Computed values

GGA-PBEsol predicts that tetragonal TiRhCoIn (I4̄m2) has a lattice constant a of 4.349 Å and a lattice constant c of 6.131 Å.
r2SCAN+rVV10 predicts that Ge6SnSe8 (R-3) has a formation energy of -0.20 eV per atom.
HSE12s gives the (101̄1) surface of trigonal V₂Ru (P3̄m1) (10.7 Å thick film) a calculated band gap of 0.00 eV.
r²SCAN predicts that orthorhombic CaCuO₂ (Cmmm) has a density of states within about 0.4 eV of the Fermi level of 0.273 states/eV per atom.
HSE gives the (112̄0) surface of rhombohedral SrPuO₄ (R3̄m) (5.8 Å thick film) (remark: doubtful) a calculated band gap of 0.82 eV.
BEEF-vdW gives the (11-20) surface of Sb4Te3 (R-3m) (10.8 Å film) a surface energy of 0.45 J/m².
WC predicts that a 2D sheet of V₃S₂ has a density of states within about 0.4 eV of the Fermi level of 0.791 states/eV per atom.
r2SCAN+rVV10 predicts that the (100) surface of CrRu3 (Pmmn) (8.4 Å film) has a surface energy of 2.97 J/m².
BEEF-vdW gives the (100) surface of Sc3Mo4 (I4/mmm) (6.3 Å film) a work function of 3.81 eV.
HISS gives the (010) surface of triclinic AuGaTe₃ (P1̄) (12.8 Å thick film) an electron affinity of 4.55 eV.
SevenNet-l3i5 (machine-learned potential) gives Ge substituting for C (site 1 of 2) in SrZnC2N4 (P21/m) (1 in 8) a substitution energy of 3.19 eV.
PET-OMat-S (machine-learned potential) predicts that Sn incorporated on the Si sublattice (Sn_Si) (next to 4 Hf and 4 Si) in monoclinic HfSi₂ (hafnium disilicide) (C2/c) (on 1 of 20 sublattice sites) has a substitution energy of 0.82 eV.
GGA-PBEsol gives Y5Si3 (P63/mcm) a density of states within about 0.4 eV of the Fermi level of 0.682 states/eV per atom.
r2SCAN+D3(BJ) predicts that Ca4Ag2AuBi (R-3m) has a density of states within about 0.4 eV of the Fermi level of 0.497 states/eV per atom.
HSE predicts that As incorporated on the Ga sublattice (As_Ga) in hexagonal V₂GaC (P6₃/mmc) (on 1 of 8 sublattice sites) has a substitution energy of 0.15 eV.
DD-PBE0 gives LaO2 (Immm) a calculated widest gap near the Fermi level of 5.415 eV and a calculated gap between filled and empty levels of 5.415 eV.
HSE gives monoclinic Hf₄PdPtNi₂Si₄ (Pm) a formation energy of -0.92 eV per atom.
DFT-LDA predicts that the (010) surface of orthorhombic PtNiCu₃ (Imm2) (7.0 Å thick film) (remark: doubtful: it includes the strain energy of another functional's geometry) has a surface energy of 2.18 J/m².
r²SCAN gives the (010) surface of Y6Bi5Te (C2/m) (13.2 Å film) a density of states within about 0.2 eV of the Fermi level of 0.342 states/eV per atom.
TASK gives orthorhombic MgV₂O₅ (Cmcm) a largest spin moment on one atom of 1.127 μB.
MACE-MPA-0+D3(BJ) (machine-learned potential) gives the (110) surface of tetragonal Hf₂Pt₂AlSb (I4̄2d) (6.6 Å thick film) a surface energy of 2.01 J/m².
DFT-LDA predicts that a (100)-oriented slab of TiPt₃ (thickness ≈ 8 Å, Pd substituted for the outermost Pt) has a work function of 4.57 eV.
GGA-PBEsol gives cubic Ba₂UMnS₆ (Fm3̄m) a density of 5.310 g/cm³, a mean distance to the nearest neighbour of 2.627 Å, a lattice constant a of 9.833 Å and a mean distance from S to its 2 nearest neighbours of 2.458 Å.
optB88-vdW gives AlB2-type tantalum diboride a density of states within about 0.4 eV of the Fermi level of 0.346 states/eV per atom.
PET-OMAD-S (machine-learned potential) gives the (110) surface of tetragonal MgW₄Ir₅ (P4/mmm) (5.9 Å thick film) a surface energy of 3.23 J/m².
r²SCAN predicts that Cd incorporated on the In sublattice (Cd_In) in rhombohedral InGaF₆ (R3̄) (on 1 of 4 sublattice sites) (remark: doubtful) has a lattice constant a of 5.094 Å, a lattice constant c of 13.87 Å and a change in volume per atom of 0.037 %.
PET-OMat-S (machine-learned potential) predicts that hexagonal Pd₆Ge₂As (P6̄2m) has a bulk modulus of 147 GPa.
GGA-PBEsol predicts that trigonal ScPd₂In₂ (P3̄m1) has a formation energy of -0.70 eV per atom.
r2SCAN+rVV10 predicts that the (100) surface of monoclinic Co₄Ni₈Cu (C2/m) (11.6 Å thick film) (remark: doubtful: it includes the strain energy of another functional's geometry) has a surface energy of 3.00 J/m².
GGA-PBEsol gives As incorporated on the O sublattice (As_O) (5-fold site) in high-temperature hexagonal barium monoaluminate (on 1 of 24 sublattice sites) a calculated widest gap near the Fermi level of 2.574 eV and a calculated gap between filled and empty levels of 0.000 eV. Experimentally, BaAl2O4 (P63) has an optical gap of 6.5 eV (roughly, at 10 K, by ultraviolet excitation spectroscopy, on a powder).
HSE gives trigonal RbCoBiCl₆ (P312) a calculated band gap of 4.08 eV.
GGA-PBEsol gives Bi substituting for Sb (4-fold site) in Sr2Pd4PSb3 (P-4m2) (1 in 12) a substitution energy of 0.61 eV.